{"formula": "Ni6AlGe", "sg": "P4/mmm, no. 123", "case": "[001]–[110] shear strain: +2.4%", "xc": "PBE", "electronic DOS in a window of about ±0.2 eV centered on the Fermi energy [states/eV per atom]": 0.828, "spin polarization near the Fermi level [%]": -39.21, "highest spin moment of any atom [μ_B]": 0.189, "strain energy per atom [meV/atom]": 2.335, "shearing stress (τ) [GPa]": 2.758}
{"formula": "Co3PdGeSi3", "sg": "Pm, no. 6", "xc": "PBEsol", "electronic DOS in a window of about ±0.2 eV centered on the Fermi energy [states/eV per atom]": 0.358}
{"formula": "Co3Pt2Cu3", "sg": "P4mm, no. 99", "xc": "PBEsol", "electronic DOS in a window of about ±0.2 eV centered on the Fermi energy [states/eV per atom]": 0.886, "spin polarization near the Fermi level [%]": -55.78, "highest spin moment of any atom [μ_B]": 1.723}
{"formula": "TiB", "sg": "Pnma", "case": "+1% biaxial strain in the (001) plane", "xc": "MS2", "electronic DOS in a window of about ±0.2 eV centered on the Fermi energy [states/eV per atom]": 0.452}
{"formula": "LaBiAl2O6", "sg": "P4/mmm, no. 123", "xc": "GW (G0W0 from PBEsol)", "calculated smallest valence-to-conduction band gap at the same k-point [eV]": 4.575}
{"formula": "Ga3NPAs", "sg": "Cm, no. 8", "xc": "PBEsol", "electronic DOS in a window of about ±0.4 eV centered on the Fermi energy [states/eV per atom]": 0.035}
{"formula": "Sn2GeSi", "sg": "R3m", "xc": "PBEsol", "lowest Γ-point phonon frequency excluding acoustic modes (imaginary reported as negative) [1/cm]": 45.57}
{"formula": "EuPbTe2", "sg": "R-3m, no. 166", "case": "uniaxial strain ∥ [0001]: +1.6%", "xc": "PET-OMat-S (machine-learned potential)", "mean atomic volume [A^3/atom]": 36.0}
{"formula": "Rb2PbO3", "sg": "Cmc21", "case": "-3% biaxial strain in the (001) plane", "xc": "PBE", "mean atomic volume [A^3/atom]": 20.3, "experiment": "unstrained Rb2PbO3 (Cmc21): volume 20.34 Å³/atom (diffraction)"}
{"formula": "Ta2CO", "sg": "P-6m2, no. 187", "xc": "PBE", "mean atomic volume [A^3/atom]": 11.4}
{"formula": "HfZr2O6", "sg": "P-3m1, no. 164", "xc": "HSEsol", "calculated smallest valence-to-conduction band gap at the same k-point [eV]": 5.194}
{"formula": "LaB6", "sg": "Pm-3m", "xc": "LDA", "lowest Γ-point phonon frequency excluding acoustic modes (imaginary reported as negative) [1/cm]": 189.5}
{"formula": "TaAg2", "sg": "I4/mmm, no. 139", "case": "at p = 9 GPa", "xc": "PBEsol", "mean atomic volume [A^3/atom]": 15.9}
{"formula": "Ba2BiTaO6", "sg": "P4/mmm, no. 123", "case": "at p = 4 GPa", "xc": "TPSS", "calculated band gap [eV]": 0.00, "experiment": "Ba2BiTaO6 (R-3): band gap 3.2 eV (film, 40 nm, optical absorption)"}
{"formula": "moissanite-6H (silicon carbide)", "case": "biaxially strained by +2.4% in the (11-20) plane", "xc": "PBE0@PBE", "calculated band gap [eV]": 3.34, "experiment": "unstrained SiC (6-layer polytype, P63mc): band gap 3.02 eV (an indirect gap, less the exciton's binding energy, at 4.2 K, by photoluminescence)"}
{"formula": "NaCl-type yttrium antimonide", "case": "lattice parameters set to YBi values", "xc": "TPSS", "electronic DOS in a window of about ±0.2 eV centered on the Fermi energy [states/eV per atom]": 0.137}